Simulation summary

According to PBEsol, a V$_{Zn}$ (q = 0) center in spinel ZnGa$_{2}$O$_{4}$ (Fd-3m, no. 227) (28-atom simulation cell) has a total spin magnetic moment of the cell of 1.999 μ_B and a highest spin moment of any atom of 0.362 μ_B.

According to PBE, the (110) surface of ordered Hf$_{0.5}$Ti$_{0.5}$O$_{2}$ (I4$_{1}$/amd, no. 141) (d$_{slab}$ = 9.6 Å) has a CBM depth below vacuum of 4.37 eV.

According to PBE, ordered TiNiSi$_{0.75}$Ge$_{0.25}$ (Pm, no. 6) has a density of 6.008 g/cm^3, a mean NN distance of 2.412 Å, a length of lattice vector a of 6.189 Å, a lattice parameter b of 3.685 Å, a length of lattice vector c of 7.068 Å and a lattice parameter β (conventional cell) of 90.28 °.

According to PBEsol, a Bi$_{Ge}$ center in MnGeO$_{3}$ ilmenite (site fraction 1/8) has a length of lattice vector a of 5.114 Å, a length of lattice vector c of 14.21 Å, a ⟨d$_{NN}$⟩ (dopant site, 6-fold coordination) of 2.290 Å and a relative change in mean atomic volume of 2.547 %.

At the PBE+D4 level, a (100)-oriented slab of ordered In$_{0.5}$Ga$_{0.5}$As (~12 Å slab cut parallel to the {11-20} planes of the hexagonal parent structure) shows a calculated bandgap energy of 0.93 eV.

As measured, TiO2 (phase not stated) has an electron affinity of 4.1 eV (from conduction band minimum versus vacuum). According to LDA, the (100) surface of TiO$_{2}$(B) (d$_{slab}$ = 5.8 Å) has a CBM depth below vacuum of 4.93 eV.

At the r2SCAN level, a neutral Cd vacancy in CdZnO2 (P3m1) (36-atom cell) shows a calculated largest eigenvalue gap in the neighborhood of the Fermi level of 0.454 eV and a calculated electronic gap between occupied and empty levels of 0.000 eV.

At the PBEsol level, the (100) surface of Sn2SeTe (C2/m) (7.1 Å film) shows a mean NN distance of 2.865 Å, a slab thickness d between the centres of the outermost atoms of 6.107 Å and a shortest interatomic distance d$_{min}$ of 2.812 Å.

As measured, CeRu2Si2 (I4/mmm) has a band gap of 0 eV (tetragonal, a metal, no gap). At the PBEsol level, tetragonal CeRu2Si2 (I4/mmm, No. 139) shows a calculated bandgap energy of 0.00 eV.

According to PBE, the (11-20) surface of Sn$_{2}$CGe (R3m, no. 160) (d$_{slab}$ = 7.8 Å) has a VBM depth below vacuum of 4.12 eV.

According to r2SCAN, the (100) surface of PtNiGeSi (P2$_{1}$, no. 4) (d$_{slab}$ = 14.6 Å) has an electron work function of 4.78 eV.

At the rVV10 level, SnMgTiTe$_{4}$ (R3m, no. 160) shows a formation energy of -0.46 eV per atom.

At the PBE level, a (001) film of SrTe (about 13 Å thick, with Ba for the outermost Sr) shows a calculated bandgap energy of 1.61 eV.

At the PBEsol level, ordered Sc$_{0.6}$Al$_{0.4}$N (C2/m, no. 12) shows a cell volume per atom of 10.1 Å³/atom.

At the PBEsol level, LuNi2B2C (I4/mmm) (remark: doubtful: the average over energy may be far from the value at the Fermi level itself, and can even change the other way) shows a density of states within about 0.4 eV of the Fermi energy of 0.392 states/eV per atom.

According to PBE, the (001) surface of ScAlO$_{3}$ (C2/m, no. 12) (d$_{slab}$ = 11.5 Å) has a surface energy σ of 1.49 J/m2.

According to PBE, the (110) surface of Mn$_{3}$Zn$_{2}$Al (P4/mmm, no. 123) (d$_{slab}$ = 3.9 Å) has a mean NN distance of 2.618 Å, a slab thickness d between the centres of the outermost atoms of 2.172 Å and a shortest interatomic distance d$_{min}$ of 2.584 Å.

In the lab, GdN (Fm-3m) shows a saturation moment per atom of 3.3 μB (0 K). At the PBE level, GdN (Fm-3m, no. 225) shows a net magnetic moment μ of 3.50 μ_B/atom.

According to PBE+D3(BJ), HfNbSe$_{4}$ (P2/m, no. 10) has a cell volume per atom of 22.1 Å³/atom.

At the GFN1-xTB (tight binding) level, zinc-blende GeC shows a B$_{0}$ of 159 GPa.

At the PBE level, a (10-10) film of MoP (about 14 Å thick, with C for the outermost P) shows a density of states within about 0.2 eV of the Fermi energy of 0.591 states/eV per atom.

At the LDA level, the (100) surface of ordered Zr$_{0.5}$Ti$_{0.5}$O$_{2}$ (P2$_{1}$, no. 4) (d$_{slab}$ = 9.7 Å) shows a CBM depth below vacuum of 5.03 eV.

At the HSE06@PBE level, the (11-20) surface of KBiO$_{3}$ (R-3c, no. 167) (d$_{slab}$ = 6.0 Å) shows a calculated direct gap E$_{g}$,dir of 1.267 eV.

According to PBE, In substituting for Cd (next to 6 Se) in Cd3SSe2 (P-3m1) (1 in 12) has a density of states within about 0.4 eV of the Fermi energy of 0.084 states/eV per atom.

According to PBEsol, an Al$_{Cd}$ center in CdO (Fm-3m, no. 225) (site fraction 1/16) has a density of states within about 0.4 eV of the Fermi energy of 0.041 states/eV per atom.

According to PET-OMat-S (machine-learned potential), the (100) surface of Mg$_{4}$PdZn (C2/m, no. 12) (d$_{slab}$ = 10.0 Å) has a surface energy σ of 0.66 J/m2.

In the lab, BN (hexagonal (h-BN), P63/mmc) shows a smallest direct gap of 6.4 eV (film, 300 K, photocurrent spectroscopy). At the MS2 level, BN (P-6m2, no. 187) shows a calculated direct gap E$_{g}$,dir of 4.911 eV.

At the PBE level, ordered Ga$_{0.25}$Sc$_{0.25}$In$_{0.5}$N (P1, no. 1) shows a cell volume per atom of 14.6 Å³/atom.

According to mBJ, YSc$_{2}$Al$_{3}$N$_{6}$ (P2/m, no. 10) has an electron effective mass of 0.41 m0.

At the r2SCAN level, Nb3AlCN3 (Pmm2) shows a density of states within about 0.4 eV of the Fermi energy of 0.320 states/eV per atom.

According to r2SCAN, a neutral Se vacancy in ThSbSe (P4/nmm) (24-atom cell) has a density of states within about 0.4 eV of the Fermi energy of 0.530 states/eV per atom.

According to PBEsol, the (110) surface of Pb3Se2Te (I4/mmm) (9.3 Å film) (remark: doubtful) has a surface energy σ of 0.22 J/m2.